Mo3S7Cl4 (P21/c): theory against experiment

### Volume
| source | value | notes |
|---|---|---|
| r²SCAN+rVV10 | 23.6 Å³/atom | calculated |
| experiment | 23.80 Å³/atom | diffraction |